Simulation summary

r²SCAN predicts that tetragonal Sc2Pd3Ag in P4mm, tetragonal (+1% biaxial strain in the (001) plane) has an a-axis length of 3.451 angstrom, a c-axis lattice parameter of 8.801 angstrom, a crystal density of 8.193 g/cm3, a mean distance to the closest neighbouring atom of 2.797 angstrom, a minimum first-shell distance around Pd of 2.746 angstrom and a longest Pd bond length in the first coordination shell of 3.451 angstrom.
MACE-MPA-0+D3(BJ) (machine-learned potential) gives rhombohedral BaBi2ZrO6 in R3, rhombohedral a lowest q = 0 optical phonon frequency ν_opt (minus sign if imaginary) of 87.02 cm⁻¹.
PBEsol predicts that hexagonal MnNiSi (at 3 GPa) has a net magnetization of 0.76 Bohr magnetons per atom. Measurements on MnNiSi (Pnma) at ambient pressure find a net moment of 0.873 μB/atom.
r²SCAN predicts that defect chalcopyrite MnGa2Se4 has a volume per atom of 25.2 A^3/atom. Experimentally, it has a volume of 24.76 Å³/atom (diffraction).
HSE06 gives orthorhombic Ti4V2Ge5 in Ibam, orthorhombic a volume per atom of 14.9 A^3/atom.
PBEsol gives tetragonal zircon BiVO4 (+1.2% biaxial strain in the (001) plane) (remark: doubtful) a CBM effective mass of 1.37 m_e.
HISS gives cubic TaRuCoGa in F-43m, cubic (-1% biaxial strain in the (111) plane) a computed band gap Eg of 0.00 eV.
r2SCAN+D3(BJ) predicts that trigonal Hf3PtS8 in P-3m1, trigonal has a volume per atom of 21.3 A^3/atom.
PBEsol gives cubic Au3PO4 in P-43m, cubic an electronic DOS in a window of about ±0.2 eV centered on the Fermi energy of 0.295 states/eV per atom.
PET-OMAD-S+D3(BJ) (machine-learned potential) predicts that monoclinic Ti4SnS10 in C2/m, monoclinic has a shear modulus (VRH average) of 34.55 GPa, a Hill-averaged Young's modulus of 85.29 GPa and a Poisson's ratio (Voigt–Reuss–Hill average) of 0.234.
PBEsol predicts that tetragonal PtSiGe in I-4, tetragonal has an electronic DOS in a window of about ±0.4 eV centered on the Fermi energy of 0.342 states/eV per atom and a total energy with respect to the P4/nmm-ordered phase of 15.42 meV atom⁻¹.
HSE06 gives monoclinic Sr2WTiO6 in C2/m, monoclinic (-2.4% uniaxial strain along [100]) a volume per atom of 12.1 A^3/atom.